First-principles data

- 1T-tin diselenide (No. 164), ultrathin sheet, 1 layer: PBEsol+D3 ionization energy 5.9 eV
- alpha-Ga₄GeO₈ (No. 12), neutral gallium-site vacancy (V_Ga) (6-fold site), 26-atom cell, from the pure elements: DFT (PBEsol) (remark: doubtful: it includes the strain energy of another functional's geometry) formation energy 9.8 eV
- rhombohedral indium oxide, (0001) surface, 4.8 Å film: DFT (PBEsol) surface energy 1.2 J/m2
- cubic Co₂Hf (No. 227), platinum substituting for cobalt (Pt_Co), 1 in 16: DFT (PBEsol) lattice constant a 6.809 Å, mean distance from the doped site to its 6 nearest neighbours 2.486 Å, change in volume per atom 2.332 %
- monoclinic Ge₄SSeTe₂ (No. 6), ultrathin sheet, 1 layer: DFT (r2SCAN) electron affinity 3.7 eV
- orthorhombic SnSiO₄ (No. 65), (010) surface, 6.5 Å film: PBEsol+D3 calculated smallest direct gap 1.566 eV
- Ni3In2Bi2 (C2/m), (001) surface, 10.5 Å film: DFT (PBE) density of states within about 0.2 eV of the Fermi level 0.519 states/eV per atom
- cubic Ti₃ZrN₄ (No. 221): optB88-vdW density of states within about 0.4 eV of the Fermi level 0.443 states/eV per atom
- orthorhombic silver copper sulfide (No. 63), zinc substituting for copper (Zn_Cu), 1 in 8: LAK calculated gap between filled and empty levels 0.000 eV
- rhombohedral chromium tribromide, ultrathin sheet, 1 layer: LAK largest spin moment on one atom 3.030 μB
- monoclinic Mo₂WS₃Se₃ (No. 8): HSEsol calculated band gap 1.2 eV
- rhombohedral GaAlSc₂O₆ (No. 146): hybrid DFT (HSE06) calculated band gap 6.6 eV
- NbFeSb (F-43m), (110) surface, 8.4 Å film: PBEsol+U (remark: doubtful) calculated band gap 0.0 eV; vs expt.: bulk NbFeSb (F-43m): band gap = 0.41 eV (room-temperature FTIR reflectance)
- monoclinic HgPb₂SnSeTe₃ (No. 6): DFT (PBEsol) mean distance from Pb to its 2 nearest neighbours 2.985 Å, mean distance from Sn to its 2 nearest neighbours 2.939 Å
- rhombohedral NbTaLi₂O₆ (No. 148), (112̄0) surface, 7.7 Å film: HSE06@PBE calculated smallest direct gap 4.747 eV
- LaLuO3 (P3m1), (11-20) surface, 3.8 Å film: DFT (PBE) mean distance to the nearest neighbour 2.131 Å, distance between the film's outermost nuclei 2.634 Å, shortest distance between two atoms 2.074 Å
- rhombohedral GaAl₃Ag₄O₈ (No. 166): SevenNet-l3i5 (machine-learned potential) elastic constant C44 15.78 GPa, highest zone-centre vibration of the computed cell 652.6 cm⁻¹, energy of mixing from AgGaO2 and AgAlO2 in the R-3m structure 4.180 meV/atom, Poisson's ratio (Hill average) 0.349
- D022 titanium trialuminide (No. 139): DFT (PBE) density of states within about 0.2 eV of the Fermi level 0.418 states/eV per atom, mean Fermi velocity 4.736 10⁵ m/s
- orthorhombic Al₁₂NbTa₂Ti (No. 47), neutral antisite niobium on the aluminum sublattice (Nb_Al) (site 5 of 6), 32-atom cell: DFT (PBE) density of states within about 0.4 eV of the Fermi level 0.312 states/eV per atom
- Zr2SnGeO8 (I-42m): MACE-MPA-0+D3(BJ) (machine-learned potential) shear modulus (Hill average) 73.50 GPa, Young's modulus (Hill average) 198.0 GPa, elastic constant C11 383.7 GPa, elastic constant C12 159.3 GPa, elastic constant C13 133.1 GPa, elastic constant C33 334.5 GPa
- hexagonal Ga₃InN₄ (No. 186), neutral gallium-site vacancy (V_Ga), 32-atom cell, from the pure elements: DFT (PBE) formation energy 6.7 eV
- hexagonal AlIn₂ScO₆ (No. 187), nitrogen substituting for oxygen (N_O) (next to 3 Al), 1 in 18: DFT (r2SCAN) lattice constant a 3.367 Å, lattice constant c 12.15 Å, mean distance from the doped site to its 3 nearest neighbours 1.976 Å, change in volume per atom 0.573 %
- rutile CrO2 (P42/mnm), (100) surface, 6.6 Å film: DFT (LDA) (remark: doubtful: it includes the strain energy of another functional's geometry) surface energy 1.5 J/m2
- rutile osmium dioxide: vdW-DF-C09 density of states within about 0.4 eV of the Fermi level 0.544 states/eV per atom